First-principles data

Crystal	Space group	Case	Functional	Remark	Result	observed
Al3Ag2Pr	P6/mmm, hexagonal	(11-21) surface	r2SCAN	-	E_vac − E_F 4.14 eV	-
AlS	R3m	-	G0W0@r²SCAN	-	computed minimum direct band gap (G0W0+SOC) 3.95 eV; computed energy difference between the lowest direct and fundamental quasiparticle gaps (G₀W₀ including spin–orbit coupling) 0.93 eV	-
Pd9Ce2Sb3	Cmcm, orthorhombic	-	r2SCAN	-	volume 18.8 Å3/atom	volume = 18.48 Å³/atom (diffraction)
LaBN2	P-1	-	r2SCAN	-	formation enthalpy -1.56 eV/atom	-
ZnInAsSe	R3m	-	a search for surface states (r²SCAN+rVV10)	may differ on a face or cut of like energy	computed extent of unoccupied surface states into the band gap 0.00 eV; computed energy by which filled surface states extend into the bandgap 0.00 eV; computed total extent of surface states into the band gap 0.00 eV	-
Ca2GaPN4	Pmn21	-	G0W0 with spin-orbit coupling	-	computed band-gap energy 2.92 eV	-
A15 Mo3Pt	Pm-3n	(221) surface	r2SCAN	-	E_vac − E_F 4.35 eV	-
NaPF6	Fm-3m	-	r²SCAN+rVV10	-	total magnetic moment per atom 0.00 μB/atom	-
NiNb2O6	C2/c	(110) surface	r²SCAN+U+rVV10	-	surface energy 0.63 J/m²	-
AlHf3Ge5	Amm2, orthorhombic	(106) surface	r2SCAN	-	surface energy 1.37 J/m²	-
Al24Sc7SbN32	Cmm2, orthorhombic	-	r²SCANh	-	volume 11.4 Å3/atom	-
LiMgAlSe3	Cm	interstitial H	the study of a defect (r²SCAN, against HSE06's band edges)	-	ΔH_f of the defect at E_F = E_VBM + E_g/2 in its most favorable growth limit 1.71 eV	-
Ni3Co3Fe	P63/m, hexagonal	(0001) surface	r2SCAN	-	meta-GGA (r2SCAN) adsorption energy for *H -0.60 eV; r2SCAN E_ad(CO) -1.763 eV; r2SCAN adsorption energy of H relative to that of CO 1.16 eV	-
Sr3LaMn2O8	Amm2	-	r2SCAN	-	D_calc 5.76 g/cm^3; signed distance to the hull of all other phases (positive above) -12 meV per atom; cohesive energy of the solid 5.67 eV/atom; density of states at the Fermi energy 0.06 per eV per atom	-
CdBa2Te3	Pnma, orthorhombic	-	G0W0@r²SCAN	-	computed G₀W₀ gap 2.69 eV	-
Ga16ZnMg7Si8As32	I-42m, tetragonal	(110) surface	r2SCAN	-	surface energy 0.72 J/m²	-
PdCaSi	P21/c, monoclinic	-	r2SCAN	-	total magnetic moment per atom 0.00 μB/atom	-
SrV2O6 (strontium metavanadate)	Pnma, orthorhombic	-	r²SCAN+U	-	formation enthalpy -2.69 eV/atom	-
AlEr2Te	Cmcm, orthorhombic	-	r2SCAN	-	D_calc 7.74 g/cm^3; signed distance to the hull of all other phases (positive above) -22 meV per atom; density of states at the Fermi energy 0.59 per eV per atom	-
Pt5SrSi2	Immm, orthorhombic	(100) surface	r2SCAN	-	E_vac − E_F 4.30 eV	-
orthorhombic lanthanum gallate	Pnma, orthorhombic	-	r2SCAN	-	volume 11.8 Å3/atom	volume = 11.74 Å³/atom (diffraction)
ordered Hf0.5Ti0.5N	C2/m, monoclinic	-	r2SCAN	-	formation enthalpy -1.90 eV/atom	-
Zr6P2N	C2/m	(310) surface	RPBE	-	DFT (RPBE) adsorption energy for H* -1.21 eV; RPBE adsorption energy of OH -2.098 eV; RPBE adsorption energy of H relative to that of OH 0.89 eV	-
AlCo3	Fm-3m, cubic	(210) surface	r2SCAN	-	E_vac − E_F 4.42 eV	-
Ba2Zn2B6O13	P-1	-	r²SCAN+rVV10	-	D_calc 4.15 g/cm^3; signed distance to the hull of all other phases (positive above) 15 meV per atom; cohesive energy of the solid 6.26 eV/atom	-
Pt2MnSe6	C2/m, monoclinic	-	r²SCAN+rVV10	-	volume 22.4 Å3/atom	-
GdNaO2	I41/amd, tetragonal	(001) surface, sites: 1	the study of adsorption in the RPA (on RPBE's orbitals and r²SCAN's structures)	-	RPA adsorption energy of CO -0.40 eV	-
1T''-niobium ditelluride	-	-	optB86b-vdW	-	total magnetic moment per atom 0.00 μB/atom	-
Sc2Ge2O7	Fd-3m	-	r²SCAN+rVV10	-	total magnetic moment per atom 0.00 μB/atom	-
Al4Co5Mn	R-3m, rhombohedral	(10-17) surface	r2SCAN	-	surface energy 2.48 J/m²	-
NaIr2O6	P-31m	neutral O vacancy, O-rich	r2SCAN	-	energy of formation 2.55 eV	-
LaCuIn	P-62m	(20-21) surface	r2SCAN	-	surface energy 1.03 J/m²	-